DFT results

DFT-r2SCAN gives Ru₂LaSi₂N in I4/mmm (uniaxially strained by +3% along [110]) an average DOS within approximately ±0.2 eV of the Fermi level of 0.201 states/eV per atom, a strain energy of 8.034 meV/atom and a uniaxial stress σ (positive in tension) of 5.510 GPa. DFT-r2SCAN predicts that AgIn2 in R-3m has an average volume per atom of 23 A^3/atom. In experiments on AgIn2 (I4/mcm), the volume is 22.17 Å³/atom (diffraction).